DFT results

With SCAN, we obtain for VGeSi (space group I4mm) (remark: doubtful: it includes the strain energy of another functional's geometry) a formation enthalpy of -0.2 eV/atom.
Calculations on MgY2NiAg (space group Cmmm) (+1.5% biaxial strain in the (100) plane) with GGA-PBEsol yield an energy relative to the unstrained structure of 3.407 meV atom⁻¹ and an average in-plane normal stress (+ tensile, − compressive) of 1.669 GPa.
Calculations on BiSeI (space group No. 62) with LDA yield a CBM effective mass of 0.26 m_0.
Calculations on zinc-blende AlAs (space group F-43m) with GFN1-xTB (tight binding) (remark: without LO-TO splitting) yield a highest Γ-point phonon frequency of 338 cm⁻¹. Measurements on it find a highest zone-centre phonon of 363 cm⁻¹ (zinc blende, Raman).
Calculations on W2MoSi6 (space group C222) (+2.4% biaxial strain in the (100) plane) with GGA-PBE yield a cell length a of 4.563 Å, a length of lattice vector b of 8.197 Å, a unit-cell edge length c of 6.797 Å, a ρ_calc of 8.259 g/cm3, a mean nearest-neighbour (NN) spacing of 2.618 Å and a minimum first-shell distance around Mo of 2.625 Å.
With GGA-PBEsol, we obtain for Ir₂CoPtAl₄ (space group No. 65) a formation enthalpy of -0.9 eV/atom.
With HSE06, we obtain for CuGaAsCl (space group No. 24) (remark: doubtful: the step to a band edge, which was taken from another method's bands, may not hold here) a calculated bandgap of 1.2 eV.
Calculations on Ni₄GeSi₃ (space group No. 146) with GGA-PBEsol yield a mean atomic volume of 12 Å³/atom.
Calculations on Mg₂TiSiO₆ (space group No. 146) (ε_biax = -0.8% in the (101̄0) plane) with r²SCAN (remark: doubtful) yield a directionally averaged hole effective mass (harmonic mean) of 1.669 m_0.
With MACE-MPA-0 (machine-learned potential), we obtain for KCaPbNbO₆ (space group No. 216) a formation enthalpy of -2.1 eV/atom.
Calculations on CeMg (space group Pm-3m) with GGA-PBEsol yield a mean Fermi velocity ⟨v_F⟩ of 0.920 10⁵ m/s.
With HSEsol, we obtain for stannite Cu2MnSnS4 (space group I-42m) (+1.5% biaxial strain in the (001) plane) a largest single-site spin moment (m_max) of 4.169 μ_B. Experimentally, unstrained Cu2MnSnS4 (I-42m) has an ordered moment of 4.28 μB (single crystal, for Mn, 2 K, single-crystal neutron diffraction).
Calculations on Zr₂SSeTe₂ (space group No. 156) (-1% uniaxial deformation along [11̄00]) with optB88-vdW (remark: doubtful) yield a density of states within about 0.2 eV of the Fermi energy of 0.196 states/eV per atom.
Calculations on Ni₆As₂P (space group No. 174) (ε_biax = +2.25% in the (0001) plane) with r2SCAN+rVV10 yield a mean atomic volume of 12 Å³/atom.
With GFN1-xTB (tight binding), we obtain for WMoS₂Se₂ (space group No. 156) (ε_biax = +1.2% in the (0001) plane) an energy relative to the unstrained structure of 3.139 meV atom⁻¹ and an average in-plane normal stress (+ tensile, − compressive) of 2.233 GPa.
Calculations on Zn₂STe (space group No. 156) with GGA-PBEsol (remark: without LO-TO splitting) yield a highest Γ-point phonon frequency of 298 cm⁻¹.
With SCAN, we obtain for TaMnPb₂Si₂ (space group No. 12) a magnetic moment of 0.6 μB per atom.
Calculations on SnGe (space group No. 186) with GFN1-xTB (tight binding) yield an energy difference ΔE with respect to the F222 phase of 99.00 meV atom⁻¹.
With LAK, we obtain for cubic Cs₂AgSbBr₆ a mean atomic volume of 37 Å³/atom.
Calculations on Li2IrWO6 (space group R-3) with LDA yield a density of states within about 0.2 eV of the Fermi energy of 0.551 states/eV per atom, a spin polarization P close to the Fermi level of -41.19 % and a largest single-site spin moment (m_max) of 0.443 μ_B.
Calculations on a sheet of ScSb₃Se₃Te₃ with LDA (remark: doubtful) yield an electron affinity of 4.5 eV.
With PET-OMAD-S (machine-learned potential), we obtain for In₄AlBP₆ (space group No. 156) a minimum optical phonon frequency ω_min at the Γ point (imaginary modes negative) of 35.69 cm⁻¹.
Calculations on MnS₂ (space group No. 166) with rev-vdW-DF2 yield a ρ_calc of 3.467 g/cm3, a mean nearest-neighbour (NN) spacing of 2.318 Å, a cell length a of 3.267 Å, a unit-cell edge length c of 18.51 Å and a minimum Mn–neighbor distance d_min of 2.318 Å. Experimentally, MnS2 (hauerite (pyrite type), Pa-3) has a density of 3.444 g/cm³ (calculated from lattice constants, X-ray cell).
Calculations on TiMg (space group Pm-3m) with GGA-PBEsol yield a ρ_calc of 3.263 g/cm3, a mean nearest-neighbour (NN) spacing of 2.879 Å, a cell length a of 3.324 Å and a minimum Ti–neighbor distance d_min of 2.879 Å.